Simulation summary

1. AlMnCu2 Heusler alloy: PBEsol, from the elastic constants longitudinal sound speed of a polycrystal 5.50 km/s, shear sound speed of a polycrystal 2.69 km/s, Debye temperature from the elastic constants 352 K [lab value: Debye temperature = 376 K (from elastic constants, from the elastic constants measured at 300 K by Michelutti et al.)]
2. monoclinic FeHF4 in Cc: r2SCAN+U largest atomic moment 4.07 μB, magnetisation 0.00 T, lead of parallel spins over the best other order -77.6 meV per magnetic atom
3. monoclinic LuLi3I6 in C2: r2SCAN+rVV10 energy of formation -1.43 eV per atom
4. tetragonal Co3La2O2Se4 in P-4m2: r²SCAN largest atomic moment 2.28 μB, magnetisation 0.00 T, lead of parallel spins over the best other order -162 meV per magnetic atom
5. FeGeVO5 in C2/c: a test of r2SCAN+U's magnetic order (no splitting calculated) mean altermagnetic splitting in HSE06 0.000 eV
6. Ac2O2Te in I4/mmm: an optimally tuned hybrid (PBE-based) tuned share of exact exchange at short range 34.9 %, spread of the Wannier function that it's tuned on 3.60 Å²
7. trigonal Co3Mn2As in P-3m1: r²SCAN largest atomic moment 3.29 μB, magnetisation 1.66 T, size of the spin polarisation at Fermi level 100 %, lead of parallel spins over the best other order 90 meV per magnetic atom
8. triclinic C7H5N3S2 in P1: r²SCAN density 1.25 g/cm³, energy above competing phases 340 meV/atom, cohesive energy 4.83 eV/atom
9. 3R-Nb2CS2: r2SCAN+D3 volume 15.7 Å³ per atom [lab value: volume = 15.76 Å³/atom (diffraction)]
10. orthorhombic LiRbSi2O5 in P21212: r²SCAN volume 13.9 Å³ per atom
11. rhombohedral Au5Mg2Gd3 in R-3m: PBE largest atomic moment 6.98 μB, magnetisation 0.00 T, size of the spin polarisation at Fermi level 0.0 %, lead of parallel spins over the best other order -3 meV per magnetic atom
12. monoclinic Pd3Na2Rb4H6 in C2/m: r²SCAN volume 21.0 Å³ per atom
13. tetragonal CoYPH in P4/nmm: r²SCAN (remark: the magnetic order is undecided) largest atomic moment 0.64 μB, magnetisation 0.13 T, size of the spin polarisation at Fermi level 34 %, lead of parallel spins over the best other order 0.0 meV per magnetic atom
14. hexagonal KCuHfC3N6 in P63: r2SCANh calculated band gap 2.88 eV
15. Rb2Se in Pnma: r2SCAN+rVV10 energy of formation -1.26 eV per atom
16. monoclinic ordered PdBr0.4Cl1.6 in Cm: r2SCAN+rVV10 energy of formation -0.62 eV per atom